triclinic CuWO4, substitutional Ni on the W site, 1 in 4; PBEsol+U (remark: not the ground state); calculated widest band gap in the vicinity of the Fermi level: 0.226 eV; calculated E_LUMO − E_HOMO: 0.024 eV [expt.: undoped CuWO4 (triclinic, wolframite-related, P-1): band gap 2.3 eV (300 K, optical absorption)]
Hf2ZrSe4Te2 (Cm), sheet, 2 layers; HSE06+D3; energy of cleavage: 0.26 J/m²